Simulation summary

AlNbO₄ (aluminum niobate) (space group Imm2), (001)-plane biaxial strain: +2% / GLLB-SC / electron effective mass: 1.75 electron masses
Mg-Ni-Cu-Zn compound Mg₆Ni₃Cu₂Zn₂ (space group I-43m) / GGA-PBE / lattice constant a: 9.268 Å
BaCd₂P₂ (barium cadmium phosphide) (space group P-3m1) / DFT-LDA / computed smallest direct gap: 0.763 eV; vs measured: band gap 1.46 eV (powder, photoluminescence)
altaite (lead telluride) / GGA-PBEsol (remark: without LO-TO splitting) / highest zone-center phonon: 43 cm⁻¹; vs measured: highest zone-centre phonon 31.7 cm⁻¹ (a transverse optical mode, at 300 K)
Al₃As₂Sb (space group P3m1) / PW91 / electron effective mass: 0.11 electron masses
Mn-Au-Al compound MnAuAl₄ (space group I422), uniaxial [001] strain of +0.75% / GGA-PBE / density of states within about 0.2 eV of the Fermi level: 0.408 states/eV per atom / spin polarisation near the Fermi level: 9.50 % / largest spin moment on one atom: 2.167 μB / uniaxial stress, positive in tension: 0.766 GPa
Ni-Pb compound NiPb₂ (space group Pnnm) / GGA-PBE / computed band gap: 0.0 eV
RbGeI3 (space group Pm-3m) / PET-OMAD-S (machine-learned potential) / formation energy: -0.9 eV per atom
CrCoAs (chromium cobalt arsenide) (space group P4/nmm), (001)-plane biaxial strain: +4.5% / r2SCAN+rVV10 / magnetic moment: 1.2 μB per atom
SeSn₆Te₅ (space group Amm2) / GGA-PBE (remark: doubtful: it includes the strain energy of another functional's geometry) / formation energy: -0.3 eV per atom
NbW₃S₈ (niobium tungsten sulfide) (space group Pm) / r2SCAN+D3(BJ) / density of states within about 0.4 eV of the Fermi level: 0.376 states/eV per atom
FeTe₂ (iron ditelluride) (space group P6₃/mmc) / DFT-LDA / volume: 23 Å³ per atom; vs measured: FeTe2 (Pnnm): volume 21.44 Å³/atom (diffraction)
La-Hg compound LaHg₂ (space group P6/mmm), (0001)-plane biaxial strain: -2% / r²SCAN / density of states within about 0.2 eV of the Fermi level: 0.743 states/eV per atom / mean Fermi velocity: 4.741 10⁵ m/s / mean in-plane stress, positive in tension: -2.459 GPa
wurtzite magnesium oxide (space group P6₃mc) / rigid-ion Morse (force field) / bulk modulus: 115 GPa; vs measured: MgO (periclase, Fm-3m): bulk modulus 160.3 GPa
Ba₂LaNbO₆ (barium lanthanum niobium oxide) (space group C2/m), (100)-plane biaxial strain: -3% / HSE06@PBE / computed band gap: 5.1 eV
cubic lithium bismuthide / PBE+D3 / volume: 18 Å³ per atom
AsGaIn₃N₃ (space group P3m1) / r²SCAN (remark: without LO-TO splitting) / highest zone-center phonon: 553 cm⁻¹
KNbSe3 (space group R3m) / revPBE (remark: doubtful: the gap is so narrow that the bands may be inverted) / hole mass (harmonic mean over directions): 0.556 m_e
Cs2CuAsBr6 (space group P4/mmm) / GGA-PBEsol / formation energy: -1.1 eV per atom
Bi₂AuCuS₄ (bismuth gold copper sulfide) (space group Pm) / PBE0 (remark: doubtful: the step to a band edge, which was taken from another method's bands, may not hold here) / computed band gap: 1.4 eV
BaAl₂TiO₆ (barium aluminum titanium oxide) (space group R32) / GGA-PBE (remark: without LO-TO splitting) / highest zone-center phonon: 771 cm⁻¹
PbSnO2 (space group P4mm), -1% uniaxial strain along [001] / HSE06@PBE / computed smallest direct gap: 2.336 eV
Co₂ZrSi₂ (cobalt zirconium silicide) (space group I4/mmm), uniaxial [110] strain of -0.75% / DFT-LDA / volume: 13 Å³ per atom
CNNbZr (space group P4/mmm) / PET-MAD-S 1.6 (machine-learned potential) / volume: 12 Å³ per atom